Computed values

formula; symmetry; system; method; remark; magnetic moment [μB per atom]; lab value
L12 Pt3Fe; -; -; r2SCAN; not the ground state; 1.18; Fe0.25Pt0.75 (alloy, Fm-3m): saturation moment per atom 0.94 μB (4.2 K, magnetization)
CoAuNa2O4; Pm, #6; -1% biaxial strain in the (100) plane; HSE06; -; 0.00; -
Co3Fe3Mn; Fmm2, #42; -; HSE06; -; 2.59; -
MnFeCo2Ni; Fmm2; +1.2% biaxial strain in the (001) plane; vdW-DF2; -; 1.37; -
CuPt4CoRu2; P4/mmm, #123; -; rVV10; -; 0.57; -
FeNb3ZrN5; Imm2, #44; -; r2SCAN; -; 0.27; -
FeAgCo4; Pmm2, #25; -; PBEsol; -; 1.52; -
Co3Rh2; Fmmm, #69; -; PBEsol; -; 1.19; -
Mn3FePd2; P4/mmm; -; OFR2; -; 1.92; -
CuNpCsS3; Cmcm, #63; +1% uniaxial strain along [010]; HSE06; -; 0.50; -
Rh2SrBa3O9; P-3m1, #164; -; TASK; -; 0.27; -
TiCaSeO6; P-31m, #162; -; vdW-DF; doubtful: a missing or small moment may come from starting with too little spin, or none; 0.00; -
Hf3VS2Se6; P3m1; -; SOGGA11; -; 0.09; -
ZnIrFeTi; F-43m, #216; spins up-up-down-down; LDA; -; 0.00; -
ScGdP2; R-3m, #166; -; PBEsol; -; 1.74; -
Pd2PtCo; I-4m2, #119; -; PBEsol; -; 0.72; -
IrCo5Mo2; Amm2, #38; -; HSE06; -; 0.82; -
Fe6AlSi; P-6m2; -; PBEsol+SOC; -; 1.48; Fe3Al0.5Si0.5 (alloy, Fm-3m): saturation moment per atom 1.18 μB (spontaneous magnetisation at 300 K, vibrating sample magnetometer)
Zn3Ni7; C2/m, #12; spins ferromagnetic; LDA; -; 0.13; -
Ni7Mn; Cmmm, #65; on the lattice of MnPd7; optPBE-vdW; -; 1.05; -
CuNi9Fe2; P4/mmm, #123; -; LDA; -; 0.87; -
MoK2OCl5; I4mm, #107; -2% uniaxial strain along [100]; HSE06; -; 0.11; -
Ni5PtFe2; Cmmm, #65; -; WC; -; 1.19; -
RuSrTeO6; P312, #149; -0.75% biaxial strain in the (0001) plane; mTASK; -; 0.22; -